MACE-MPA-0 (machine-learned potential) gives ZrNbMn4 in P-3m1 a volume of 13.9 Å³ per atom. r2SCAN gives LiC6 in P6/mmm a volume of 8.4 Å³ per atom. PBEsol gives AuIrV6 in Pm-3 a volume of 13.5 Å³ per atom. MACE-MPA-0+D3(BJ) (machine-learned potential) predicts that CsLiCuAgBr4 in C2 has a volume of 31.4 Å³ per atom. r2SCAN+SOC gives Zn2PdY3 in P4/mmm a volume of 22.2 Å³ per atom. r2SCAN gives Fe5B2 in Cmmm a volume of 9.7 Å³ per atom. PBEsol gives Al3Zn6AuAg2La12 in C2/m a volume of 25.8 Å³ per atom. PBEsol predicts that V2Nb2B3 in C2/m has a volume of 12.0 Å³ per atom. PET-MAD-S 1.6 (machine-learned potential) predicts that InMg2NaSe4 in I-42m has a volume of 28.3 Å³ per atom. r2SCAN gives ZnNi4O5 in Immm (remark: not the ground state) a volume of 9.3 Å³ per atom. PBEsol gives VPd3 in P63/mmc a volume of 14.1 Å³ per atom. When VPd3 (I4/mmm) is measured, the volume is 14.34 Å³/atom (diffraction). SOGGA gives ordered Hf1.5Zr0.5NbVN4 in P1 a volume of 10.6 Å³ per atom. r2SCAN+SOC gives In2TaTi3 in P4/mmm a volume of 18.5 Å³ per atom. PET-OMAD-S (machine-learned potential) predicts that ordered Zr0.75Ti0.25PtPd2 in I4/mmm has a volume of 15.4 Å³ per atom. LDA gives IrRuMo4W2 in Pmmm a volume of 14.9 Å³ per atom. r2SCAN gives Ba3Nb2CrO9 in P-3m1 a volume of 13.3 Å³ per atom. SevenNet-l3i5 (machine-learned potential) gives Y4Ba3O9 in R3 a volume of 17.6 Å³ per atom. MACE-MPA-0 (machine-learned potential) predicts that ordered LiCdInTe2.5Se0.5 in P1 has a volume of 33.3 Å³ per atom. PBEsol gives Pb2FeBiO6 in C2/m (remark: not the ground state) a volume of 13.4 Å³ per atom. PBEsol predicts that ordered ScZr0.5Ti1.5MnP2 in Cm has a volume of 14.8 Å³ per atom. r2SCAN+D3(BJ) gives NbTeS in P2/m a volume of 23.1 Å³ per atom. PBEsol predicts that BiAgSr2 in Fm-3m has a volume of 31.0 Å³ per atom. r2SCAN predicts that IrPt in R-3m has a volume of 14.8 Å³ per atom. MACE-MPA-0 (machine-learned potential) gives Hf3RuZn2 in P4/mmm a volume of 17.7 Å³ per atom.